Simulation summary

- InGaAlP3 (space group Cm), +0.8% biaxial strain in the (100) plane: DFT (PBEsol) (remark: doubtful) electron effective mass 0.35 m0
- Fe2Si (space group P63/mmc): DFT (LDA) DOS within ~0.2 eV of E_F 1.329 states/eV per atom, spin polarisation in the vicinity of the Fermi level -28.57 %, maximum spin magnetic moment on a single atom 1.779 μB
- GeSb₂Se₄, 2D sheet: LDA (VWN) (remark: doubtful: the gap is so narrow that the bands may be crossed or inverted) calculated energy gap 0.03 eV
- BaNb₂O₆ (space group P4/mmm): DFT (PBEsol) calculated minimum vertical band gap 1.934 eV [observed: BaNb2O6 (C2221): band gap = 3.84 eV (powder, diffuse reflectance)]
- TiSiO₄ (space group P4̄2₁m): WC (remark: doubtful: it includes the strain energy of another functional's geometry) formation energy -2.83 eV per atom
- Mg₃Cd₅ (space group P3m1): DFT (PBEsol) DOS within ~0.2 eV of E_F 0.354 states/eV per atom
- Ge3CO8 (space group Cmmm): DFT (PBEsol) hole effective mass (harmonic mean over directions) 1.477 m0
- InGaN2 (space group Pna21): DFT (r2SCAN) (remark: doubtful: it includes the strain energy of another functional's geometry) relative total energy (P6̄m2 phase taken as zero) -314.0 meV per atom
- GeSi3O8 (space group C2), -1% biaxial strain in the (001) plane: rev-vdW-DF2 hole effective mass (harmonic mean over directions) 2.284 m0
- BaSrHf2O6 (space group P4/mmm), P4/mmm order with 67% unlike pairs: DFT (PBE) V/N 14.5 Å³ per atom
- Ir3Ge7-type Mo₃Sb₇, at 3 GPa: AM05 calculated energy gap 0.00 eV
- ZrHfGe₂S₈ (space group Immm): DFT (PBE) formation energy -0.70 eV per atom
- hexagonal CuSe, at 10 GPa: PBE+D2 DOS within ~0.4 eV of E_F 0.288 states/eV per atom
- HgO (space group P6₃mc): DFT (PBE) bulk modulus B 73 GPa [observed: HgO (Pnma): bulk modulus = 44 GPa (powder, high-pressure X-ray diffraction)]
- Ge2SeS (space group Pmc21): rev-vdW-DF2 lattice constant a 3.790 Å, b lattice parameter 4.352 Å, c-axis length 10.82 Å, calculated density 4.770 g/cm^3, nearest-neighbor distance averaged over all atoms 2.486 Å
- Ag₂PdH₄ (space group I4/mmm): DFT (r2SCAN) formation energy 0.16 eV per atom